Simulation summary

r2SCAN+U run on Fe2BaNaF9 [P2_1/c, monoclinic] finished: calculated E_gap = 3.92 eV
r2SCAN+rVV10 shifted to the HSE06 gap run on C23H40N2O5 [P1, triclinic] finished: zero-frequency electronic refractive index = 1.59, ε_inf = 2.52, n(589 nm) = 1.61, birefringence Δn at long wavelengths = 0.089, birefringence (λ = 589 nm) = 0.100, Abbe number V_d = 43
r2SCAN+rVV10 run on NbCs2Te3 [Cmcm, orthorhombic] finished: electron effective mass = 2.60 mₑ
r2SCAN+rVV10 run on C13H13FN2OS [P-1, triclinic] finished: E(VB) − E(VB−1) = 0.01 eV
r2SCAN+rVV10 run on C10H18F6N4Si [P21/c] finished: electron effective mass = 7.80 mₑ
r2SCAN+rVV10 run on BaAgScTe2Se [Cmcm] finished: stiffness coefficient c44 = 26.2 GPa, stiffness coefficient c55 = 25.3 GPa, stiffness coefficient c66 = 31.6 GPa
r2SCAN run on BaSrRu2Ge2 [P4mm] finished: stiffness coefficient c11 = 131 GPa, stiffness coefficient c12 = 38.8 GPa, stiffness coefficient c13 = 17.8 GPa, stiffness coefficient c33 = 14.9 GPa, stiffness coefficient c44 = 17.6 GPa, stiffness coefficient c66 = 61.2 GPa
r2SCAN run on TaLi3O4 [Pmn2_1, orthorhombic] finished: cell volume per atom = 11.2 Å^3/atom [experiment: TaLi3O4 (C2/c): volume 9.39 Å³/atom (diffraction)]
r2SCAN run on NbZr5 [P-62m, hexagonal] finished: principal component of the electric field gradient at the niobium site = 1.98 ×10²¹ V/m², asymmetry parameter η of the Nb EFG tensor = 0.00, magnitude of the Nb quadrupole coupling constant = 15.4 MHz, highest nuclear quadrupole resonance frequency of niobium = 2.56 MHz
r2SCAN run on Y6ZnSe5 [C2/m] finished: Y 4d electron count per atom (filled states) = 2.2, Zn 3d electron count per atom (filled states) = 9.9, Zn 3d-band center vs. E_F (occupied states) = -7.23 eV, Se 4p electron count per atom (filled states) = 4.6, Se 4p-band center vs. E_F (occupied states) = -4.94 eV
r2SCAN+rVV10 run on Ag3SiSe4 [I-42m, tetragonal] finished: Fermi-level DOS projected onto Ag 4d orbitals (per eV per Ag atom) = 0.61, Fermi-level DOS projected onto Si 3p orbitals (per eV per Si atom) = 0.051, Fermi-level DOS projected onto Se 4p orbitals (per eV per Se atom) = 1.38
r2SCAN run on Pt2Ru3V3 [Pmmm, orthorhombic] finished: CIELAB lightness = 85, a* (CIELAB colour) = 0.00, yellowness (b*) = -1, chroma (C*_ab) = 1
r2SCAN run on Pd4SrTe2 [P4_2/mnm, tetragonal] finished: mean Bader basin volume V_Bader of Sr = 18.3 Å^3, mean Bader basin volume V_Bader of Pd = 18.5 Å^3, mean Bader basin volume V_Bader of Te = 25.6 Å^3
r2SCAN+rVV10 run on C10H12O4 [P-1, triclinic] finished: cell volume per atom = 8.8 Å^3/atom
r2SCAN run on Ir2Ho3Ge3 [Cmcm, orthorhombic] finished: mean Bader effective charge Q_B of Ho = 1.61 e, mean Bader effective charge Q_B of Ir = -1.55 e, mean Bader effective charge Q_B of Ge = -0.58 e
r2SCAN+rVV10 run on Pd(NH3)4Cl2·4NH3 [P21/c] finished: cell volume per atom = 9.2 Å^3/atom [experiment: volume 9.56 Å³/atom (123 K, diffraction)]
r2SCAN+U shifted to the HSE06 gap run on alpha-MnNaO2 finished: photon energy hν at the 1 per micron onset of direct absorption = 3.71 eV, calculated onset energy in excess of the band gap E_g = 0.08 eV, photon energy hν at the 10 per micron onset of direct absorption = 5.09 eV, α_dir(589 nm) = 0.00 per μm, theoretical maximum power conversion efficiency of a 0.5 μm thick solar cell from direct absorption = 0.5 %
r2SCAN run on MnSrSbF [P4/nmm, tetragonal] finished: magnitude of the spin contribution to the manganese magnetic moment in the presence of SOC = 4.12 μ_B
r2SCAN run on Sn2PdRhSr [I-4m2, tetragonal] finished: total DOS at the Fermi energy calculated with SOC = 0.60 per eV per atom
r2SCAN run on PdNi2Sc5 [I4/mcm, tetragonal] finished: unscreened plasma frequency = 1.84 eV, √⟨v_F²⟩ = 1.70 ×10⁵ m/s, bulk resistivity × electron mean free path = 28.0 ×10⁻¹⁶ Ω m², minimum plasma frequency = 1.83 eV, largest principal value of ω_p = 1.85 eV, ρλ along the most favorable axis = 26.7 ×10⁻¹⁶ Ω m²
HSE06 run on C28H34N8O8S2 [P-1] finished: calculated E_gap = 3.30 eV
r2SCAN run on Pt9CaBa2 [R-3m, rhombohedral] finished: principal component of the electric field gradient at the barium site = -1.95 ×10²¹ V/m², asymmetry parameter η of the Ba EFG tensor = 0.00, magnitude of the Ba quadrupole coupling constant = 11.1 MHz, highest nuclear quadrupole resonance frequency of barium = 5.56 MHz, principal component of the electric field gradient at the calcium site = 3.57 ×10²¹ V/m², asymmetry parameter η of the Ca EFG tensor = 0.00
r2SCAN run on Au2Mg5Sr [Immm, orthorhombic] finished: ε_1 at 633 nm = -15, imaginary dielectric function ε_2(633 nm) = 13
r2SCAN run on Au5Cs8At [I-4, tetragonal] finished: Fermi-level DOS projected onto Au 5d orbitals (per eV per Au atom) = 0.008, Fermi-level DOS projected onto At 6p orbitals (per eV per At atom) = 0.13